Computed values

Ga4NPAs2 (I-4), -1% biaxial strain in the (001) plane; DFT (PBEsol); volume 18.4 Å³ per atom
La2MnCoPb2 (P-4m2); r2SCAN meta-GGA (remark: doubtful); volume 26.7 Å³ per atom
HfTiSi2O8 (Immm); LAK; volume 9.7 Å³ per atom
YbTe (ytterbium(II) telluride) (Fm$\bar{3}$m, cubic); DFT (PBE) (remark: doubtful); volume 32.0 Å³ per atom; vs experiment: volume 32.25 Å³/atom (diffraction)
Cu (Fm-3m), -0.8% biaxial strain in the (001) plane; GFN1-xTB (tight binding); volume 13.9 Å³ per atom; vs experiment: unstrained Cu (Fm-3m): volume 11.81 Å³/atom (diffraction)
ordered Hf$_{0.25}$Zr$_{0.75}$Se$_{2}$ (P1, triclinic); AM05; volume 22.7 Å³ per atom
Na$_{6}$AsPS$_{4}$Se$_{4}$ (P1, triclinic), +1% biaxial strain parallel to (001); PET-OMAD-S+D3(BJ) (machine-learned potential); volume 21.2 Å³ per atom
rhombohedral perovskite lanthanum aluminum oxide, +2% uniaxial strain parallel to [0001]; DFT (PBEsol); volume 10.9 Å³ per atom; vs experiment: unstrained LaAlO3 (R-3c): volume 11.05 Å³/atom (diffraction)
RuCoAl2 (P4/mmm); SevenNet-l3i5 (machine-learned potential); volume 12.7 Å³ per atom
ZrTi2VSi4 (Pmm2), at 8 GPa; DFT (PBE); volume 14.6 Å³ per atom
Fe4Ni (R-3m), at 6 GPa; SevenNet-0 (machine-learned potential); volume 10.5 Å³ per atom
Nb$_{3}$V$_{3}$S$_{8}$ (Pm, monoclinic), +2.4% biaxial strain parallel to (100); DFT (PBEsol); volume 17.9 Å³ per atom
InAl2N2As (P3m1); TPSS; volume 16.1 Å³ per atom
Sn2STe (Pm), +0.75% biaxial strain in the (010) plane; DFT (PBE); volume 32.1 Å³ per atom
Co$_{3}$Pt$_{2}$Ni$_{3}$ (P$\bar{4}$m2, tetragonal), -2% biaxial strain parallel to (001); DFT (PBEsol); volume 11.5 Å³ per atom
MnFe$_{2}$Ni$_{3}$ (C2/m, monoclinic), -1.5% biaxial strain parallel to (100); MEAM (force field); volume 11.4 Å³ per atom
InAl2P3 (P3m1); DFT-LDA; volume 21.8 Å³ per atom
MoW3S6Se2 (Cm), -1.6% uniaxial strain along [001]; PET-OMAD-S+D3(BJ) (machine-learned potential); volume 16.9 Å³ per atom
cubic strontium titanium oxide; PBE+U; volume 12.4 Å³ per atom; vs experiment: volume 11.91 Å³/atom (diffraction)
ordered In$_{0.25}$Ga$_{0.25}$Al$_{0.5}$P$_{0.75}$As$_{0.25}$ (Pmm2, orthorhombic); PET-MAD-S 1.6 (machine-learned potential); volume 22.3 Å³ per atom
PtPdBr8 (Imm2); PET-MAD-S 1.6 (machine-learned potential); volume 27.5 Å³ per atom
Be$_{12}$Co (I4/mmm, tetragonal), -1.5% biaxial strain parallel to (001); WC; volume 7.6 Å³ per atom
YIn$_{2}$N$_{3}$ (P$\bar{3}$m1, trigonal); PET-MAD-S 1.6 (machine-learned potential); volume 13.2 Å³ per atom
TiNi$_{4}$As$_{2}$ (P4$_{2}$/mnm, tetragonal), +1.5% uniaxial strain parallel to [110]; DFT (PBE); volume 13.2 Å³ per atom
TaCu (R$\bar{3}$m, rhombohedral); vdW-DF2; volume 16.5 Å³ per atom
ordered SnS$_{0.375}$Se$_{0.625}$ (C2/m, monoclinic); r2SCAN meta-GGA; volume 26.2 Å³ per atom
HfWO4 (Pmn21), at 2 GPa; DFT (PBE); volume 12.1 Å³ per atom
In$_{2}$CTe (R$\bar{3}$m, rhombohedral), P = 1.5 GPa; PET-OMAD-S (machine-learned potential); volume 19.6 Å³ per atom
Ga2AlAs2Sb (Cm); PBE+D3; volume 25.4 Å³ per atom
Ni$_{9}$Al$_{2}$Ge (P4/mmm, tetragonal), +1.5% biaxial strain parallel to (100); SevenNet-l3i5 (machine-learned potential); volume 11.4 Å³ per atom
PdNi6In5 (Imm2), -1% biaxial strain in the (001) plane; DFT (PBEsol); volume 16.1 Å³ per atom
roquesite (copper indium disulfide); PET-MAD-S 1.6 (machine-learned potential); volume 21.2 Å³ per atom; vs experiment: volume 21.04 Å³/atom (diffraction)